At the LDA level, ordered Sb₂S₁.₅Se₀.₅Te (space group R3m) shows a cell volume per atom of 25.8 Å³ per atom.
According to GFN1-xTB (tight binding), Ge₂SiC (space group P4̄m2) (6 GPa) has a cell volume per atom of 17.0 Å³ per atom.
At the OFR2 level, HfTi3Ga4Sb4 (space group I4mm) shows a cell volume per atom of 19.3 Å³ per atom.
At the HSE06 level, SrBi2HfO6 (space group R3) shows a cell volume per atom of 16.1 Å³ per atom.
At the PBEsol level, CdHgZn2Se4 (space group P3m1) shows a cell volume per atom of 25.3 Å³ per atom.
According to PBEsol, SbAlO₃ (space group R3m) has a cell volume per atom of 11.3 Å³ per atom.
At the PBEsol level, BC8 Si (-2.4% isotropic strain within the (001) plane) shows a cell volume per atom of 17.4 Å³ per atom. Measurements on unstrained Si (Ia-3) find a volume of 18.26 Å³/atom (diffraction).
At the r2SCAN+D3(BJ)-ATM+SOC level, RuO4 (space group C2/c) (at 1.5 GPa) shows a cell volume per atom of 13.8 Å³ per atom.
According to rVV10, Pb₂P₂Te₅ (space group P3̄m1) has a cell volume per atom of 30.6 Å³ per atom.
At the OFR2 level, TiRhAg₂ (space group I4/mmm) shows a cell volume per atom of 15.3 Å³ per atom.
At the PBEsol level, K₂Ag₂ThS₄ (space group C2/m) shows a cell volume per atom of 24.3 Å³ per atom.
At the MS-PBEl level, AlB₂ (space group P6/mmm) shows a cell volume per atom of 8.7 Å³ per atom.
According to SevenNet-l3i5 (machine-learned potential), FeZn₅ (space group R32) (remark: not the ground state) has a cell volume per atom of 14.0 Å³ per atom.
According to rVV10, ordered RhClI₀.₅Br₁.₅ (space group P1) has a cell volume per atom of 26.6 Å³ per atom.
At the PBEsol level, In3Ga2AsSb4 (space group Imm2) shows a cell volume per atom of 30.8 Å³ per atom.
At the r2SCAN level, ZrVCu₂Ge₄ (space group P4mm) shows a cell volume per atom of 15.2 Å³ per atom.